DFT results

The (001) surface plane of GaAl2 in I4/mmm (11.7 Å film) was studied in PBE (remark: doubtful), where its density of states N(E) averaged over approximately E_F ± 0.2 eV equals 0.391 states/eV per atom. Within PBE, Y5InN6 in C2/m is found to have an E_form of -1.39 eV atom⁻¹. Within PBE, rocksalt MgSe is found to have a volume per atom of 20.8 Å³/atom. The (11-20) surface plane of HfTaC2 in R-3m (6.4 Å film) was studied in PBE, where its mean NN distance equals 2.119 Å, its separation of the film's two opposite outermost atomic planes equals 4.757 Å and its shortest interatomic distance d_min equals 2.057 Å. Within PBE, the (0001) surface plane of alpha-Ti2O3 (9.3 Å film) is found to have a density of states N(E) averaged over approximately E_F ± 0.2 eV of 1.048 states/eV per atom. Within PBEsol, substitutional arsenic on the selenium site (As_{Se}) (10-fold site) in Y2Se2HI in Pmm2 (1 in 8) (remark: doubtful: the moment doesn't fit the electron count, so bands are partly filled on this k-mesh) is found to have a total spin moment per cell of 0.586 Bohr magnetons and a largest on-site spin moment of 0.102 Bohr magnetons. Within PET-OMAD-S (machine-learned potential), Zr2HfGeO8 in I-4 is found to have an E_mix (ref. ZrGeO4 and ZrHfO4, both I41/a) of -11.06 meV atom⁻¹. Within PBEsol, the (100) surface plane of Ba3Al2Si2 in Immm (6.4 Å film) is found to have a WF of 2.67 eV. Sr4HfTiZr2O12 in P4/m was studied in MACE-MPA-0 (machine-learned potential), where its E_form equals -3.39 eV atom⁻¹. The (001) surface plane of AgP2 in P21/c (10.7 Å film) was studied in PBEsol, where its electron affinity (EA) equals 5.10 eV. Within GLLB-SC, a two-dimensional crystal of Mo2S3Se in C2/m (2 layers) is found to have a m_h* (harmonic average over directions) of 0.910 m₀. The (11-20) surface plane of Zn2SeTe in P3m1 (8.4 Å film) was studied in PBE, where its E_surf equals 0.18 J m-2. The neutral carbon vacancy (V_{C}) (next to 1 Nb and 5 Ta) in Ta3NbC4 in Cmmm (32-atom cell, from the pure elements) was studied in PBE, where its defect formation enthalpy ΔH_f equals 0.47 eV. The (100) surface plane of In2GaN3 in Cmc21 (5.2 Å film) was studied in PBE, where its electron affinity (EA) equals 4.67 eV. The (100) surface of matlockite-type BaFI in P4/nmm (9.2 Å film) was studied in SevenNet-0+D3(BJ) (machine-learned potential), where its E_surf equals 0.41 J m-2. Within r2SCAN+rVV10, shandite Co3Sn2S2 is found to have a density of states N(E) averaged over approximately E_F ± 0.4 eV of 0.344 states/eV per atom, a spin polarization near E_F of 60.12 % and a largest on-site spin moment of 0.425 Bohr magnetons. In the lab, Co3Sn2S2 (R-3m) shows an ordered moment of 0.3 μB (rhombohedral shandite, for Co, earlier transport measurements as cited). Within PBE+D3(BJ), W4SSe7 in P3m1 is found to have a cell parameter a of 3.264 Å and a lattice constant c of 25.42 Å. Within PBEsol, the (001) surface plane of orthorhombic NaO4Cl (10.7 Å film) is found to have an E_surf of 0.11 J m-2. A two-dimensional crystal of Bi4SeTe5 was studied in r2SCAN, where its ionization potential (IP) equals 5.53 eV. Cs2PdPt2Se4 in Fmmm was studied in PBEsol, where its volume per atom equals 28.4 Å³/atom. Within LDA, a two-dimensional crystal of Pt2SSe3 in P2/m (1 layer) is found to have an ionization potential (IP) of 6.11 eV. Within LDA, the neutral tin vacancy (V_{Sn}) (site 5 of 9) in Sn9Si in Cm (30-atom cell) is found to have a density of states N(E) averaged over approximately E_F ± 0.4 eV of 0.307 states/eV per atom. γ-Nb4N3 in I4/mmm was studied in PBE, where its density of states N(E) averaged over approximately E_F ± 0.2 eV equals 0.402 states/eV per atom. The (100) surface plane of K4NaCl5 in C2/m (12.8 Å film) was studied in PBE+D3(BJ), where its electron affinity (EA) equals 1.10 eV.